Calculated properties

Formula, Space group, Case, Functional, Remark, Result, observed
SnSi4Ge5, "Cm, monoclinic", "neutral Si-site vacancy (V_Si) (site 2 of 4), 30-atom host supercell", vdW-DF2, -, electronic density of states near the Fermi level (within about 0.4 eV) 0.210 states/eV per atom, -
YNi2Si2 (100), "I4/mmm, tetragonal", 7.9 Å thick, DFT (PBEsol), -, electronic density of states near the Fermi level (within about 0.2 eV) 0.664 states/eV per atom, -
Si4CGe3, "R3m, rhombohedral", -, DFT (r2SCAN), -, electronic density of states near the Fermi level (within about 0.4 eV) 0.081 states/eV per atom, -
HfZr3O8, Amm2, "neutral O vacancy (site 6 of 6), 24-atom cell", DFT (r2SCAN), -, maximum host-atom displacement Δr_max 0.079 Å, -
MgCd2Zn3O6, P3m1, -, DFT (PBE), -, lattice parameter a 3.379 Å; c-axis lattice parameter 16.70 Å, -
gold diantimonide (AuSb2), "Pa-3, cubic", "Bi-on-Sb substitution (Bi_Sb), site fraction 1/16", optB88-vdW, doubtful: it includes the strain energy of another functional's geometry, substitutional energy 0.0 eV, -
In2AlN3, "P3m1, trigonal", "neutral In-site vacancy (V_In) (site 2 of 2), 24-atom host supercell", DFT (r2SCAN), doubtful, maximum atom-resolved spin moment 0.576 μB, -
Sr2AgAuBi2, "P-6m2, hexagonal", -, DFT (PBE), doubtful, c44 14.97 GPa; polycrystalline Poisson's ratio ν (Hill average) 0.365; polycrystalline P-wave velocity 2.546 km s⁻¹; polycrystalline transverse sound velocity 1.175 km s⁻¹; elastic Debye temperature θD 125.7 K, -
dhcp cobalt (0001), "P6_3/mmc, hexagonal", 4.0 Å thick, DFT (PBEsol), -, work function 5.2 eV, "Co (hcp, P63/mmc): work function 5.1 eV ((0001) face, 300 K, photoemission)"
PtCuS2, P4/mmm, -, LAK, doubtful, electronic density of states near the Fermi level (within about 0.4 eV) 0.520 states/eV per atom, -
WAl5 (10-10), "P6_322, hexagonal", 4.3 Å thick, DFT (r2SCAN), -, electronic density of states near the Fermi level (within about 0.2 eV) 0.615 states/eV per atom, -
Au2Ag (0001), "P-3m1, trigonal", 14.1 Å thick, PBEsol+D3(BJ), -, surface energy σ 1.6 J m-2, -